When AgGa2Ge in P4/mmm is calculated with r2SCAN (remark: doubtful: it relaxed to a cell whose proportions differ from the given one's by over 8%), the elastic constant C13 is 68.48 GPa, the elastic constant C33 is 87.45 GPa, the elastic constant C44 is 1.91 GPa, the Drude plasma energy (mean over directions) is 9.355 eV, the Drude plasma energy (in the basal plane) is 9.147 eV and the Drude plasma energy (along c) is 9.758 eV.
When KTlIn2Cl4 in P2/m (in the RbTlIn2Cl4 lattice) is calculated with PBEsol, the mean electronic relative permittivity is 4.241 and the long-wavelength refractive index (mean over directions) is 2.059.
When Nb2MoRu in P4/mmm is calculated with PBEsol (remark: without LO-TO splitting), the top optical phonon is 254 cm-1.
We ran r2SCAN on NbCo2Zn in Fm-3m (+2.4% biaxial strain in the (001) plane) and found that its lowest optical phonon at the zone centre (negative if imaginary) is 193.3 cm⁻¹.
We ran MS-PBEl on Ta3AlC2 MAX phase (uniaxial strain ε = +1.5% along [0001]) and found that its volume is 13.3 Å³/atom. As measured, unstrained Ta3AlC2 (P63/mmc) has a volume of 13.32 Å³/atom (293 K, diffraction).
When La3MnSb in P4mm is calculated with optB88-vdW, the volume is 28.8 Å³/atom.
When CuMnAs in P4/nmm (-1% equibiaxial strain in (001)) is calculated with r2SCAN (remark: not the ground state; doubtful: it relaxed to a cell whose proportions differ from the given one's by over 8%), the lowest optical phonon at the zone centre (negative if imaginary) is 73.43 cm⁻¹.
We ran MACE-MPA-0 (machine-learned potential) on CaF2-type NiSi2 (under uniaxial strain of +3% in the [110] direction, other dimensions fixed) (remark: without LO-TO splitting) and found that its top optical phonon is 265 cm-1.
When Zr3Ti3Ga2P in P-62m is calculated with HSE06, the calculated band gap is 0.00 eV.
When BeHg3S4 in P-43m is calculated with r2SCAN, the mean electron mass is 0.11 m_e.
When ordered Mg0.2Cd0.8Te in R3m (uniaxial strain ε = +2.25% along [1-100]) is calculated with r2SCAN+rVV10, the energy relative to the unstrained cell is 2.097 meV/atom and the uniaxial stress, positive in tension is 0.886 GPa.
When Bi2STeCl2 in P3m1 is calculated with r2SCAN+D3(BJ)-ATM, the hole mass (harmonic mean over directions) is 1.634 m_e.